DFT results

At the revPBE level, rock-salt ZnTe (Fm-3m) shows a calculated band gap of 0.00 eV. As measured, ZnTe (phase not stated) has a band gap of 2.26 eV (300 K, direct; zincblende and wurtzite not distinguished).
According to LDA, TiMoSe4 (No. 187) (ε_[0001] = +2%, uniaxial) has a V/N of 20.4 Å³/atom.
At the GGA-PBEsol level, Hf3CN2 (No. 182) (+2.4% biaxial (0001) strain at constant perpendicular cell length) shows an average DOS within approximately ±0.4 eV of the Fermi level of 0.294 states/eV per atom, a strain energy of 27.30 meV atom⁻¹ and an average in-plane stress (tensile positive) of 15.03 GPa.
According to EAM (force field), AgPtAu2 (No. 187) has a Voigt–Reuss–Hill shear modulus of 33.35 GPa, an E_VRH of 93.12 GPa, a single-crystal elastic constant C11 of 206.7 GPa, a single-crystal elastic constant C12 of 139.8 GPa, a single-crystal elastic constant C13 of 108.7 GPa and a single-crystal elastic constant C33 of 219.0 GPa.
At the GGA-PBEsol level, an ultrathin sheet of HfSe2 (lattice parameters set to HfS2 values) (remark: doubtful: the gap is so narrow that the bands may be crossed or inverted) shows a calculated direct gap E_g,dir of 1.332 eV.
At the GGA-PBE level, Ti4Ir5Ni (No. 123) (remark: doubtful) shows an average DOS within approximately ±0.2 eV of the Fermi level of 0.918 states/eV per atom and a largest local magnetic moment (spin contribution) of 0.127 μ_B.
At the GGA-PBEsol level, MgSnCSe (No. 160) shows a single-crystal elastic constant C44 of 6.84 GPa, a Poisson's ratio ν_H in the Hill approximation of 0.357, an isotropic aggregate V_P of 3.975 km s⁻¹, an aggregate shear-wave velocity V_S of 1.874 km s⁻¹ and a Debye temperature Θ_D from the average sound velocity of 225.4 K.
At the LAK level, Hf3Zr3AlGe (R-3) (on the lattice of Hf3Zr3AlSn) shows an average DOS within approximately ±0.4 eV of the Fermi level of 1.063 states/eV per atom.
At the GGA-PBEsol level, BaTi2SnO6 (Fm-3m) (on the lattice of PbTi2SnO6) (remark: doubtful) shows a hole effective mass (harmonic mean over directions) of 0.799 mₑ.
At the LDA level, TaWMoS6 (No. 156) (biaxial ε_∥ = -0.75%, (0001) plane) shows a calculated band gap of 0.00 eV.
At the MACE-MPA-0+D3(BJ) (machine-learned potential) level, GeHf2O6 (No. 5) shows a Voigt–Reuss–Hill shear modulus of 24.16 GPa and an E_VRH of 62.57 GPa.
At the GGA-PBE level, KLaSn2O6 (P4/mmm) shows a calculated band gap of 1.89 eV.
According to GGA-PBEsol, MgInAlO4 (No. 160) (ε_[1-100] = -1%, uniaxial) has a strain averaged over the two transverse directions of 0.337 %.
According to LDA, ordered GaTe0.5Se0.5 (No. 187) has a Voigt–Reuss–Hill shear modulus of 18.41 GPa, an E_VRH of 46.38 GPa, a single-crystal elastic constant C11 of 85.99 GPa, a single-crystal elastic constant C12 of 22.72 GPa, a single-crystal elastic constant C13 of 14.22 GPa and a single-crystal elastic constant C33 of 39.11 GPa.
According to GGA-PBEsol, WC-type NbN (biaxial ε_∥ = -4.5%, (0001) plane) has a calculated band gap of 0.00 eV. Experimentally, unstrained NbN (Fm-3m) has a band gap of 0 eV (a metal, no gap).
At the MACE-MPA-0 (machine-learned potential) level, AgGaTe2 (I-42d) shows a V/N of 31.8 Å³/atom. In the lab, AgGaTe2 (I-42d) shows a volume of 29.51 Å³/atom (diffraction).
At the HSE level, an ultrathin sheet of Bi6SSe2Te6 shows a calculated direct gap E_g,dir of 1.719 eV.
According to LDA, HfMo2N3 (P-3m1) has a V/N of 10.2 Å³/atom.
At the WC level, VTeF2 (No. 123) (remark: not the ground state) shows a magnetic moment of 0.32 μB/atom.
According to PBE+D3(BJ), ZrTe2 (No. 164) (biaxial ε_∥ = +0.5%, (0001) plane) has a length of lattice vector a of 3.885 Å, a length of lattice vector c of 6.502 Å, a density ρ of 6.769 g/cc, a nearest-neighbor distance averaged over all atoms of 2.884 Å, a minimum distance from Te to its nearest neighbors of 2.884 Å and a d_max from Te to its first coordination shell of 2.884 Å. Experiment gives unstrained ZrTe2 (P-3m1) a density of 6.38 g/cm³. Experiment gives unstrained ZrTe2 (octahedral, P-3m1) a = 3.95, c = 6.63 Å (metal-rich sample).
According to GGA-PBE, SnGeO4 (Cmmm) (-1.5% biaxial strain in the (010) plane) has a length of lattice vector a of 6.429 Å, a unit-cell parameter b of 6.669 Å, a length of lattice vector c of 3.040 Å, a density ρ of 6.505 g/cc, a nearest-neighbor distance averaged over all atoms of 1.926 Å and a minimum distance from O to its nearest neighbors of 1.877 Å.
According to GGA-PBE, orthorhombic NiGe (biaxial ε_∥ = -1%, (001) plane) has a d_max from Ni to its first coordination shell of 2.840 Å and an out-of-plane strain ε_⊥ for the (001) orientation of 1.009 %.
According to GGA-PBE, Fe (No. 217) (remark: doubtful) has an average DOS within approximately ±0.4 eV of the Fermi level of 1.084 states/eV per atom and a spin polarization near E_F of -19.53 %.
According to PW91, Li2CdSiTe4 (No. 82) has a m_e* of 0.60 mₑ.